DFT results

Within DFT-PBEsol, MnP-type PtGe is found to have a cell length a of 5.740 Å, a cell parameter along the b axis of 3.702 Å, a unit-cell edge length c of 6.090 Å, a mass density of 13.74 g cm⁻³, an average nearest-neighbor distance of 2.487 Å and a shortest interatomic contact of 2.487 Å. In the lab, it shows a = 5.75, b = 3.72, c = 6.11 Å (powder, X-ray diffraction, on the paper's own axes). the (100) tetragonal ZnYAsO surface in #129 (5.9 Å thick) was studied in DFT (LDA) (remark: doubtful: it includes the strain energy of another functional's geometry), where its γ$_{surf}$ equals 1.25 J/m². rhombohedral NbBiC$_2$ in #160 was studied in HSE06@PBE, where its theoretical lowest direct bandgap equals 1.372 eV. Within DFT-HSE06, a film with its surfaces parallel to the (11$\bar{2}$0) planes of Bi$_2$Mg$_2$Ca (approx. thickness 10 Å, As instead of the outermost Bi) is found to have a theoretical E$_{gap}$ of 1.13 eV. Ta substituting for Ti (site 1 of 2) in TiSiC2 in P3m1 (1 in 8) was studied in PBE0 (remark: doubtful), where its cell spin magnetic moment equals 0.500 Bohr magnetons and its maximum site-projected spin moment equals 0.059 Bohr magnetons. Within DFT-PBE, Zr substituting for Nb in TaNbW2 in P2/m (25% Zr) is found to have a density of states within about 0.4 eV of the Fermi energy of 0.801 states/eV per atom. Within DFT-PBE, the (100) surface of Hg5Se2Te3 in C2 (10.3 Å film) (remark: doubtful: the cells may differ in a second way, such as a distortion that only some of them made, so their differences needn't come from the stated change) is found to have an ionization potential of 5.46 eV. Within SCAN, a sheet of GeSSe in P3m1 (1 layer) (remark: doubtful) is found to have an ionization potential of 5.83 eV. Within PET-MAD-S 1.6 (machine-learned potential), TaNb3Ru4 in Cmmm is found to have a G$_{VRH}$ of 65.28 GPa and an isotropic Young's modulus in the Voigt–Reuss–Hill (VRH) scheme of 177.1 GPa. Within DFT-PBEsol, the (11$\bar{2}$0) rhombohedral AlGaNP surface in #160 (10.3 Å thick) is found to have an electron affinity χ of 4.40 eV. Within PBE+D3(BJ), Bi2S3 in R-3m is found to have a volume per atom of 25.4 Å³/atom. In experiments on Bi2S3 (Pnma), the volume is 25.11 Å³/atom (diffraction). the (100) tetragonal LaSiGeTaO$_8$ surface in #119 (3.5 Å thick) was studied in DFT-r2SCAN, where its γ$_{surf}$ equals 0.97 J/m². Within DFT-PBEsol, the (100) surface of HfTiGe2Si2 in C2 (8.7 Å film) is found to have a γ$_{surf}$ of 1.73 J/m². Within DFT-PBEsol, rhombohedral CoFeSc$_2$O$_6$ in #146 is found to have a formation energy per atom of -2.30 eV per atom. Within DFT-PBE, Sc3S2N in Immm is found to have an avg. distance from N to its 6 NNs of 2.341 Å. Within DFT-PBEsol, the (010) orthorhombic ordered Hf$_{0.25}$Zr$_{0.75}$O$_2$ surface in #71 (3.5 Å thick) (remark: doubtful: it includes the strain energy of another functional's geometry) is found to have a γ$_{surf}$ of 2.01 J/m². Within DFT-PBE, the (110) surface of B2 RuZr in Pm-3m (6.9 Å film) is found to have an electron work function of 3.92 eV. Within DFT-PBEsol, tetragonal CuNiCo$_2$ in #139 is found to have a density of states within about 0.2 eV of the Fermi energy of 1.161 states/eV per atom, a Fermi-surface average of v$_F$ of 2.663 10⁵ m/s, a spin polarisation near the Fermi level of -71.90 % and a maximum site-projected spin moment of 1.662 Bohr magnetons. The Va$_{\mathrm{S}}^{0}$ defect in a sheet of Mo$_2$WS$_6$ (36-site supercell) was studied in DFT-PBEsol, where its electron affinity χ equals 4.67 eV. Within WC, the (010) orthorhombic Al$_3$P$_2$As surface in #44 (11.8 Å thick) is found to have a theoretical E$_{gap}$ of 1.01 eV. Within DFT-PBEsol, orthorhombic Lu$_2$SO$_2$ in #46 is found to have a mean electronic dielectric constant ε$_∞$ of 5.445 and a n$_∞$ (orientational average) of 2.333. The (111) surface of simple cubic Ge in Pm-3m (6.2 Å film) was studied in WC, where its γ$_{surf}$ equals 1.03 J/m². When Ge (Fd-3m) is measured, the surface energy is 1.06 J/m² ((111) face, specific surface energy of cleavage plane, near liquid nitrogen temperature). Within DFT-PBEsol, Si substituting for Ga in InGaPAs in R3m (1 in 7) is found to have a theoretical energy gap between occupied and unoccupied states of 0.000 eV. Within HSE06@PBE, the (010) monoclinic ordered Sn$_{0.5}$Ge$_{0.5}$O$_2$ surface in #14 (9.8 Å thick) is found to have a theoretical lowest direct bandgap of 2.791 eV.